DFT results

SnGeS3 in P2_1/c, Br incorporated on the S sublattice (site 2 of 3), 1 out of 24
functional: r2SCAN+rVV10
unit cell dimension a: 7.316 Å
b-axis lattice constant: 10.02 Å
lattice parameter c: 7.000 Å
mean distance between the dopant and its 2 nearest neighbours: 2.668 Å
volume change per atom: 1.557 %

M-GdTaO4, La incorporated on the Ta sublattice, 1 out of 4
functional: DFT-PBEsol
unit cell dimension a: 7.382 Å
b-axis lattice constant: 11.07 Å
lattice parameter c: 5.291 Å
mean distance between the dopant and its 4 nearest neighbours: 2.333 Å
volume change per atom: 3.460 %

HfFe6Ga6 in Immm
functional: DFT (r2SCAN)
unit cell dimension a: 4.983 Å
b-axis lattice constant: 8.438 Å
lattice parameter c: 8.555 Å

SrAuP in Immm
functional: DFT (r2SCAN)
unit cell dimension a: 4.335 Å
b-axis lattice constant: 7.527 Å
lattice parameter c: 8.525 Å
ρ: 7.535 g/cc
mean nearest-neighbor separation: 2.682 Å
minimum distance between any two atoms: 2.296 Å

Tl5F3Br2 in C2/m, S incorporated on the Br sublattice, 25% S-doped
functional: DFT-PBEsol
unit cell dimension a: 13.76 Å
b-axis lattice constant: 4.289 Å
lattice parameter c: 9.480 Å
mean distance between the dopant and its 7 nearest neighbours: 3.112 Å
volume change per atom: -8.490 %

BaMgAg2V2O8 in P-3, W incorporated on the vanadium sublattice, 1 out of 6
functional: DFT (r2SCAN)
unit cell dimension a: 5.557 Å
lattice parameter c: 7.213 Å
mean distance between the dopant and its 4 nearest neighbours: 1.787 Å
volume change per atom: 1.720 %

FeCo3Ni8 in P-31m
functional: DFT (r2SCAN)
unit cell dimension a: 4.271 Å
lattice parameter c: 8.088 Å

PdAl5 in I4/mcm
functional: DFT (r2SCAN)
unit cell dimension a: 6.358 Å
lattice parameter c: 9.975 Å

Au3Cu2In in Cmmm
functional: DFT (r2SCAN)
unit cell dimension a: 4.339 Å
b-axis lattice constant: 13.08 Å
lattice parameter c: 6.845 Å
ρ: 14.24 g/cc
mean nearest-neighbor separation: 2.688 Å
minimum distance between any two atoms: 2.637 Å

IrO3 in R-3c
functional: DFT (r2SCAN)
unit cell dimension a: 4.807 Å
lattice parameter c: 12.75 Å
ρ: 9.377 g/cc
mean nearest-neighbor separation: 1.903 Å
minimum distance between any two atoms: 1.903 Å

Ti2IrCo in R-3m, Ta incorporated on the Ti sublattice, 1 out of 16
functional: DFT-PBEsol
unit cell dimension a: 4.285 Å
lattice parameter c: 10.50 Å
mean distance between the dopant and its 8 nearest neighbours: 2.644 Å
volume change per atom: 0.711 %

NbPt8 in I4/mmm
functional: DFT (r2SCAN)
unit cell dimension a: 8.404 Å
lattice parameter c: 3.931 Å

stannite Cu2CdSnSe4 in I-42m, P substituting for Se, 1 in 16
functional: DFT (r2SCAN)
unit cell dimension a: 5.816 Å
lattice parameter c: 11.51 Å
mean distance between the dopant and its 4 nearest neighbours: 2.361 Å
volume change per atom: -0.965 %

alpha-Cu3V2O8 in P-1, Cr incorporated on the Cu sublattice (4-fold site), 1 out of 6
functional: DFT (r2SCAN)
unit cell dimension a: 5.122 Å
b-axis lattice constant: 5.450 Å
lattice parameter c: 6.485 Å
mean distance between the dopant and its 4 nearest neighbours: 1.977 Å
volume change per atom: 0.998 %

Rh3CoAl4 in P4/mmm, Zn substituting for Al (8-fold site), 1 in 16
functional: DFT-PBEsol
unit cell dimension a: 2.942 Å
lattice parameter c: 11.72 Å
mean distance between the dopant and its 8 nearest neighbours: 2.576 Å
volume change per atom: -0.033 %

GdCuO2, (11-20) film, about 7 Å thick (on the ordered crystal's own axes)
functional: DFT-PBEsol
unit cell dimension a: 5.995 Å
b-axis lattice constant: 6.218 Å
mean nearest-neighbor separation: 1.886 Å
thickness excluding van der Waals radii: 5.190 Å

Au4In5Sn3 in I-42m
functional: DFT (r2SCAN)
unit cell dimension a: 6.657 Å
lattice parameter c: 13.14 Å

ZrGeO4 in I41/a, Fe substituting for Ge, 1 in 8
functional: DFT (r2SCAN)
unit cell dimension a: 4.884 Å
lattice parameter c: 10.57 Å
mean distance between the dopant and its 4 nearest neighbours: 1.794 Å
volume change per atom: 0.277 %

ScTaNi4Ga2 in Amm2
functional: DFT (r2SCAN)
unit cell dimension a: 7.890 Å
b-axis lattice constant: 4.015 Å
lattice parameter c: 6.954 Å
ρ: 9.048 g/cc
mean nearest-neighbor separation: 2.461 Å
average nearest-neighbor distance around Ta (CN = 8): 2.603 Å

RhPdIn2 in P4/mmm, Sn incorporated on the In sublattice, 1 out of 16
functional: DFT (r2SCAN)
unit cell dimension a: 3.155 Å
lattice parameter c: 6.825 Å
mean distance between the dopant and its 14 nearest neighbours: 2.986 Å
volume change per atom: 0.167 %

Sc5Ge3 in P63/mcm, In substituting for Sc (8-fold site), 1 in 20
functional: DFT (r2SCAN)
unit cell dimension a: 7.961 Å
lattice parameter c: 5.877 Å
mean distance between the dopant and its 8 nearest neighbours: 2.927 Å
volume change per atom: 0.208 %

In3Ga3N5As in P3m1, C substituting for N (site 2 of 5), 1 in 20
functional: DFT (r2SCAN)
unit cell dimension a: 3.478 Å
lattice parameter c: 17.37 Å
mean distance between the dopant and its 4 nearest neighbours: 2.125 Å
volume change per atom: -0.105 %

Y6NiI10 in P-1, Hf incorporated on the Y sublattice (site 1 of 3), 1 out of 12
functional: DFT (r2SCAN)
unit cell dimension a: 7.589 Å
b-axis lattice constant: 9.587 Å
lattice parameter c: 9.588 Å
average distance from the impurity site to its closest neighbour: 2.403 Å
volume change per atom: -1.687 %

Ti3TaAl4 in P4/mmm, Si incorporated on the Al sublattice (next to 4 Al and 8 Ti), 1 out of 16
functional: DFT (r2SCAN)
unit cell dimension a: 2.807 Å
lattice parameter c: 16.29 Å
mean distance between the dopant and its 12 nearest neighbours: 2.792 Å
volume change per atom: -0.762 %

Hf2ZrC3 in P-3m1, Nb incorporated on the Zr sublattice, 12.5% Nb-doped
functional: DFT (r2SCAN)
unit cell dimension a: 3.290 Å
lattice parameter c: 16.13 Å
mean distance between the dopant and its 6 nearest neighbours: 2.288 Å
volume change per atom: -0.702 %

PdIn in P6/mmm, Cd incorporated on the In sublattice (site 2 of 2), 1 out of 18
functional: DFT (r2SCAN)
unit cell dimension a: 5.601 Å
lattice parameter c: 4.485 Å
mean distance between the dopant and its 6 nearest neighbours: 2.789 Å
volume change per atom: -0.019 %

Ca2Cu2Ga in C2/c
functional: DFT (r2SCAN)
unit cell dimension a: 9.388 Å
b-axis lattice constant: 5.602 Å
lattice parameter c: 7.955 Å
ρ: 4.499 g/cc
mean nearest-neighbor separation: 2.707 Å
conventional unit cell angle β: 102.2 °

Fe3CoPtNi3 in Fmmm
functional: DFT-PBEsol
unit cell dimension a: 7.106 Å
b-axis lattice constant: 7.147 Å
lattice parameter c: 14.36 Å

Hg2Zn4SeTe5 in Cm
functional: DFT (r2SCAN)
unit cell dimension a: 14.52 Å
b-axis lattice constant: 4.378 Å
lattice parameter c: 12.43 Å

Hf5NbN6 in P-6m2, O substituting for N (site 3 of 3), 1 in 24
functional: DFT (r2SCAN)
unit cell dimension a: 3.109 Å
lattice parameter c: 16.43 Å
mean distance between the dopant and its 6 nearest neighbours: 2.307 Å
volume change per atom: 0.145 %

UIrSi3 in I4mm
functional: DFT-PBEsol
unit cell dimension a: 4.121 Å
lattice parameter c: 9.693 Å
expt.: a = 4.172, c = 9.96 Å (tetragonal BaNiSn3-type, powder X-ray diffraction)

wurtz-stannite Cu2CdSiS4, vanadium incorporated on the Si sublattice, 1 out of 4
functional: DFT (r2SCAN)
unit cell dimension a: 7.629 Å
b-axis lattice constant: 6.463 Å
lattice parameter c: 6.259 Å
mean distance between the dopant and its 4 nearest neighbours: 2.240 Å
volume change per atom: 0.919 %